Within PBE+U, Cd4NiO5 (R-3m) is found to have a magnetization M of 0.20 μB per atom.
Within DFT-PBEsol, a sheet of SbVSe$_4$ (with the lattice vectors of SbNbSe$_4$) is found to have a magnetization M of 0.11 μB per atom.
tetragonal Ba$_4$Zr$_3$VO$_{12}$ (P4/mmm) was studied in PBE+U, where its magnetization M equals 0.05 μB per atom.
Within DFT-PBEsol, perovskite strontium ferrate(IV) (antiferromagnetic order between adjacent (111) planes) is found to have a magnetization M of 0.00 μB per atom. As measured, SrFeO3 (Pm-3m) has a saturation moment per atom of 0.7 μB (in a saturating field, 4 K, pulsed-field magnetization along [111]).
Within DFT-PBE, tetragonal TiNbO$_4$ (I$\bar{4}$m2) (uniaxial [100] strain of +0.75%) is found to have a magnetization M of 0.11 μB per atom.
tetragonal Ca$_2$FeTaO$_6$ (P4/mmm) was studied in DFT-PBE, where its magnetization M equals 0.35 μB per atom.
Within DFT-PBE, tetragonal Ca$_2$NiWO$_6$ (I4/m) is found to have a magnetization M of 0.20 μB per atom.
Within PBE+U, orthorhombic Fe$_2$PbSb$_3$O$_8$ (Ama2) is found to have a magnetization M of 0.07 μB per atom.